Computed values

barite (barium sulfate) by r2SCAN meta-GGA (remark: of the electrons alone, at long wavelengths) => birefringence Δn 0.0149; vs experiment: size of the birefringence = 0.012 (barite, at 589 nm, approximate value)
GaZr<sub>2</sub> (space group I4/mcm) by r2SCAN meta-GGA => energy of cohesion 5.26 eV atom⁻¹
chalcopyrite cadmium germanium arsenide by r²SCAN+D3 => lattice constant a 5.951 Å, unit cell dimension c 11.228 Å; vs experiment: a = 5.943, c = 11.217 Å (chalcopyrite, 298 K)
cubic magnesium germanide by r²SCAN+D3 => second-order elastic constant C<sub>33</sub> 128 GPa, second-order elastic constant C<sub>44</sub> 51.1 GPa, second-order elastic constant C<sub>66</sub> 51.1 GPa; vs experiment: C44 = 47 GPa (single crystal, 298 K, adiabatic)
tetragonal yttrium phosphate by vdW-DF-cx => lattice constant a 6.896 Å, unit cell dimension c 6.025 Å; vs experiment: a = 6.894, c = 6.052 Å (tetragonal)
tetragonal Br<sub>5</sub>CsPb<sub>2</sub> by r²SCAN+D3 => volume per atom 34 Å³/atom
B20 RuGe (space group P213) by RPBE => formation energy from the elements -0.2 eV atom⁻¹
galena (lead sulfide) by HSE06+D3 => G<sub>iso</sub> 35.7 GPa, isotropic Young's modulus 90.4 GPa, Poisson's ratio of a randomly oriented polycrystal 0.266, second-order elastic constant C<sub>11</sub> 164 GPa, second-order elastic constant C<sub>12</sub> 14.6 GPa, second-order elastic constant C<sub>13</sub> 14.6 GPa; vs experiment: shear modulus = 33 GPa (cubic, polycrystal, 293 K, isotropic average from single-crystal data), Young's modulus = 70.2 GPa (300 K, ultrasonic pulse-echo), Poisson's ratio = 0.28 (galena, isotropic mean value for mineral), C11 = 127 GPa (rock salt, 300 K), C12 = 29.8 GPa (cubic)
alpha-manganese sulfide (space group Fm-3m) by OFR2 => formation energy from the elements -0.7 eV atom⁻¹; vs experiment: formation enthalpy = -213.38 kJ/mol (298 K)
Ba2YCu3O7 (space group Pmmm) by rev-vdW-DF2 => total magnetic moment per atom 0.0 μB/atom
full-Heusler Ni<sub>2</sub>SnZr by revPBE+D3 => longitudinal sound speed c<sub>l</sub> 5.13 km/s, transverse sound velocity 2.51 km/s, characteristic Debye temperature Θ 335 K; vs experiment: Debye temperature = 318 K (Heusler)
lithium hexafluorozirconate (space group P-31m) by r²SCAN+rVV10 (remark: without LO-TO splitting) => highest Γ-point phonon frequency 584 cm-1
sodium manganese trifluoride (space group Pnma) by r2SCAN meta-GGA => lattice constant a 5.746 Å, lattice parameter b 7.952 Å, unit cell dimension c 5.495 Å; vs experiment: a = 5.747, b = 8.004, c = 5.548 Å (diffraction, on the paper's own axes)
helvite (Be<sub>3</sub>Mn<sub>4</sub>O<sub>12</sub>SSi<sub>3</sub>) by HSEsol => spin magnetic moment μ<sub>S</sub> on the manganese atom 4.07 Bohr magnetons
Cu4O3 (space group I41/amd) by revTPSS => volume per atom 12 Å³/atom; vs experiment: volume = 12.09 Å³/atom (diffraction)
antimony telluroiodide (space group C2/m) by r2SCAN meta-GGA => lattice constant a 14.339 Å, lattice parameter b 4.289 Å, unit cell dimension c 9.625 Å, β angle 130.00 °; vs experiment: a = 13.698, b = 4.229, c = 9.191 Å (monoclinic, single crystal, single-crystal XRD, on the paper's own axes)